Simulation summary

When metacinnabar (HgS) (+0.5% [001] uniaxial strain) is calculated with DFT-HSE06, the theoretical smallest direct gap is 0.403 eV, the energy relative to the unstrained cell is 0.416 meV/atom and the uniaxial stress, positive in tension is 0.240 GPa. As measured, HgS (F-43m) has an optical gap of 0.54 eV (film, absorption edge from transmission and reflection).

We ran evGW0@r2SCAN on orthorhombic cadmium lead sulfide (CdPb₂S₃) (Immm) and found that its theoretical band gap is 1.28 eV.

When rhombohedral Cd₃Be₂S₄Se (R3m) is calculated with DFT-r2SCAN, the volume is 21.4 Å³ per atom.

We ran PET-MAD-S 1.6 (machine-learned potential) on orthorhombic TiSiC₂ (Pmn2₁) and found that its volume is 11.7 Å³ per atom.

When tetragonal Hg₄SeTe₃ (I4̄2m) is calculated with PET-OMAD-S (machine-learned potential), the formation energy is -0.15 eV per atom.

We ran WC on LaPd3Au2 (P6/mmm) (on the lattice of SrPd3Au2) and found that its density of states within about 0.2 eV of the Fermi level is 0.399 states/eV per atom.

We ran PET-MAD-S 1.6 (machine-learned potential) on orthorhombic intermetallic Be₄ZrTi (Immm) (-1% (001) biaxial strain) (remark: without LO-TO splitting) and found that its highest zone-center phonon frequency is 607 cm⁻¹.

We ran DFT-HSE06 on ZrCuIn (P63mc) (remark: without LO-TO splitting) and found that its highest zone-center phonon frequency is 214 cm⁻¹.

We ran r2SCANh on BaSrGe4Sb4 (P2/m) and found that its theoretical band gap is 0.25 eV.

We ran DFT-PBEsol on RbBH4 (F-43m) (on the lattice of CsBH4) and found that its theoretical smallest direct gap is 5.708 eV.

We ran PET-OMAD-S (machine-learned potential) on cubic HfTa₃CN₃ (Pm3̄m) and found that its volume is 10.8 Å³ per atom.

When monoclinic intermetallic BaZnCd (C2/m) (using the BaZnIn cell parameters) is calculated with HISS, the density of states within about 0.2 eV of the Fermi level is 0.562 states/eV per atom.

We ran HSE06+D3(BJ) on rhombohedral TlGaSSe (R3m) and found that its theoretical band gap is 0.77 eV.

When rhombohedral Hg₆BeS₂Se₅ (R3m) is calculated with DFT (LDA) (remark: doubtful: it includes the strain energy of another functional's geometry), the formation energy is -0.23 eV per atom.

We ran DFT-PBEsol on rock-salt TaC (Fm-3m) and found that its volume is 10.9 Å³ per atom. In the lab, TaC (Fm-3m) shows a volume of 11.04 Å³/atom (diffraction).

We ran DFT-r2SCAN on orthorhombic Cu₂CdTiS₂Se₂ (Fmm2) and found that its volume is 21.6 Å³ per atom.

When In6P2As3Sb (P3m1) is calculated with GFN1-xTB (tight binding) (remark: without LO-TO splitting), the highest zone-center phonon frequency is 338 cm⁻¹.

We ran DFT-PBEsol on monoclinic strontium indium tantalum oxide (Sr₂InTaO₆) (C2/m) (remark: without LO-TO splitting) and found that its highest zone-center phonon frequency is 806 cm⁻¹.

When monoclinic intermetallic AgAl₅ (C2/m) is calculated with DFT-HSE06, the density of states within about 0.2 eV of the Fermi level is 0.358 states/eV per atom.

We ran DFT-r2SCAN on trigonal cadmium mercury telluride (CdHgTe₂) (P3m1) and found that its formation energy is -0.38 eV per atom.

When ScTiNbAu (P4mm) is calculated with r2SCAN+SOC, the density of states within about 0.2 eV of the Fermi level is 1.119 states/eV per atom.

When orthorhombic PtNO₂F₆ (Cmmm) (P = 2 GPa) is calculated with HSE06+D3(BJ), the volume is 12.4 Å³ per atom.

We ran DFT (LDA) on BaAs2 (P21/m) (remark: doubtful: it includes the strain energy of another functional's geometry) and found that its formation energy is -0.80 eV per atom.

When trigonal AlSiCN (P3m1) (+1.5% (112̄0) biaxial strain) is calculated with DFT-PBEsol (remark: without LO-TO splitting), the highest zone-center phonon frequency is 778 cm⁻¹.

When La4Mg3Ga (R-3m) (at 2 GPa) is calculated with DFT-HSE06, the density of states within about 0.2 eV of the Fermi level is 0.835 states/eV per atom.

When trigonal Ti₂GeSSe₅ (P3m1) is calculated with r2SCAN+rVV10 (remark: doubtful: two programs disagree under rVV10), the lattice constant c is 18.19 Å.

We ran DFT-HSE06 on CaLa2Cd3 (P4/mmm) (on the lattice of CaLa2Zn3) and found that its lowest optical phonon at the zone centre (negative if imaginary) is 68.72 cm⁻¹.

We ran DFT (LDA) on tetragonal LaYO₂H₂ (P4̄m2) ((1+1) SL) and found that its hole mass (harmonic mean over directions) is 1.411 m_e, its shear modulus (Hill average) is 68.59 GPa, its Young's modulus (Hill average) is 174.9 GPa, its Poisson's ratio (Hill average) is 0.275, its longitudinal speed of sound in a polycrystal is 6.301 km/s and its transverse speed of sound in a polycrystal is 3.512 km/s.

When cubic intermetallic WMo₂Cr (F4̄3m) is calculated with MACE-MPA-0 (machine-learned potential), the longitudinal speed of sound in a polycrystal is 6.356 km/s, the transverse speed of sound in a polycrystal is 3.141 km/s and the elastic Debye temperature is 427.5 K.

We ran DFT-r2SCAN on monoclinic barium strontium carbide (Ba₃SrC₈) (C2) (+1.8% shear, axes [100] and [010]) (remark: without LO-TO splitting) and found that its highest zone-center phonon frequency is 1906 cm⁻¹.

When monoclinic Cu₄Si₂Te₅S (Cm) is calculated with DFT-HSE06, the density of states within about 0.4 eV of the Fermi level is 0.118 states/eV per atom and the energy of mixing from Cu2SiS3 and Cu2SiTe3 in the Imm2 structure is 54.12 meV/atom.

We ran PET-OMat-S (machine-learned potential) on L10 PtMn (+0.75% (110) biaxial strain) and found that its volume is 15.1 Å³ per atom. Measurements on unstrained PtMn (P4/mmm) find a volume of 14.66 Å³/atom (diffraction).